Computed values

1. Cs4Rb2Np2O9 in Cmmm: DFT (r2SCAN) largest atomic moment 0.99 μB, magnetisation 0.00 T, lead of parallel spins over the best other order -11 meV per magnetic atom
2. orthorhombic K2NbP2 in Ibam: DFT-PBEsol computed band gap 0.00 eV
3. monoclinic NOI in C2/m: r2SCAN+D4 net magnetic moment 0.00 μB per atom
4. rhombohedral CrVMo2O6 in R3: r2SCAN+U+rVV10 (remark: the magnetic order is undecided) net magnetic moment 0.00 μB per atom
5. orthorhombic VTcI6 in Fdd2: r2SCAN+rVV10 energy above competing phases 24 meV/atom
6. hexagonal RbNbBr3 in P6_3/mmc: DFT-PBE formation energy -1.09 eV per atom
7. rhombohedral TlIF6 in R-3m: DD-r2SCANH with spin-orbit coupling computed band gap 5.77 eV
8. tetragonal Li8Sr in P4/nnc: DFT (r2SCAN) volume 25.4 Å³ per atom
9. K3Au5 in P63/mmc: DFT (r2SCAN) formation energy -0.33 eV per atom
10. tetragonal LiNiH2 in P4/mmm: DFT (r2SCAN) density 3.95 g/cm³, cohesive energy 2.97 eV/atom, states at Fermi level 0.17 per eV per atom
11. tetragonal KSrFeH7 in P-4, no spin: DFT (r2SCAN) density 2.73 g/cm³, cohesive energy 2.68 eV/atom
12. hexagonal Tm4AuN3 in P6_3/mmc: DFT (r2SCAN) (remark: 4f moments left out) net magnetic moment 0.13 μB per atom
13. orthorhombic TlCu2IBr2 in Cmcm: DFT (r2SCAN) density 5.94 g/cm³, energy above competing phases 12 meV/atom, cohesive energy 2.80 eV/atom
14. monoclinic AuAc3O6 in P2/m: DFT (r2SCAN) density 9.51 g/cm³, energy above competing phases -30 meV/atom, cohesive energy 5.98 eV/atom
15. orthorhombic ZrSiH in Cmcm: DFT-PBE bulk modulus 131 GPa
16. tetragonal BiPd2O4 in P4_2/mmc: DFT-PBE density 8.09 g/cm³, energy above competing phases 111 meV/atom, cohesive energy 3.85 eV/atom, states at Fermi level 0.45 per eV per atom
17. tetragonal MnPt in I4_1/amd: DFT-PBE formation energy -0.38 eV per atom
18. monoclinic Bi2B3O6(PO4) in C2: DFT (r2SCAN) net magnetic moment 0.00 μB per atom
19. orthorhombic Li6SiCl2 in Immm: DFT (r2SCAN) net magnetic moment 0.00 μB per atom
20. monoclinic Pd2SeS2Cl in C2/m: r2SCAN+rVV10 density 5.36 g/cm³, energy above competing phases 38 meV/atom, cohesive energy 3.59 eV/atom
21. La2GaAlO6 in C2/m: DFT (r2SCAN) volume 11.3 Å³ per atom
22. cubic CsRbPd2F6 in Fm-3m, transition: Néel: r2SCAN linear response, mean field mean-field Néel temperature by linear response 1056 K
23. trigonal Mg2ZnN2 in P3m1: hybrid DFT (HSE06) computed band gap 1.85 eV
24. trigonal SrCd2I6 in P-3m1: hybrid DFT (HSE06) computed least direct gap 3.52 eV
25. InAl3Te6 in P1: hybrid DFT (HSE06) net magnetic moment 0.00 μB per atom
26. spinel Na2MoO4: DFT (r2SCAN) shear modulus 33.4 GPa, Young's modulus 85 GPa
27. orthorhombic CsPS3 in C222_1: r2SCAN+rVV10 density 3.03 g/cm³, cohesive energy 3.54 eV/atom
28. tetragonal KLiSrH4 in I4mm: DFT (r2SCAN) volume 14.6 Å³ per atom
29. monoclinic ThOF2 in P2_1/m: DFT (r2SCAN) density 7.58 g/cm³, energy above competing phases 48 meV/atom, cohesive energy 6.94 eV/atom [expt.: ThOF2 (phase not stated): density = 9.1 g/cm³]
30. RbTmO2 in R-3m: DFT (r2SCAN) volume 16.4 Å³ per atom [expt.: volume = 16.57 Å³/atom (diffraction)]
31. cubic KMo2F7 in Fm-3m, transition: Néel: r2SCAN+U fit to orders mean-field Néel temperature by the fit to orders 368 K, Curie-Weiss temperature by the fit to orders -376 K, magnon bandwidth by the fit to orders 64 meV, magnon speed by the fit to orders 22.6 km/s
32. LiRhIn in P63/mmc: DFT (r2SCAN) volume 15.0 Å³ per atom